Calculated properties

[r2SCAN] CrSiTe3, iron incorporated on the chromium sublattice (Fe_Cr) in a sheet, 1 in 6 (remark: doubtful): calculated widest gap near the Fermi level = 0.606 eV, calculated gap between filled and empty levels = 0.606 eV
[AM05] CdAl2S4 (space group I41/amd): calculated widest gap near the Fermi level = 2.504 eV, calculated gap between filled and empty levels = 2.504 eV [measured: CdAl2S4 (I-4): band gap = 3.82 eV (single crystal, 295 K, transmittance and reflectance)]
[HSE06] La3O6Y (space group P3m1, No. 156): calculated widest gap near the Fermi level = 5.464 eV, calculated gap between filled and empty levels = 5.464 eV
[HSE06@PBE] Al4SSe2Te (space group P3m1, No. 156), neutral selenium antisite on the sulfur site (Se_S), 32-atom cell: calculated widest gap near the Fermi level = 1.190 eV, calculated gap between filled and empty levels = 1.190 eV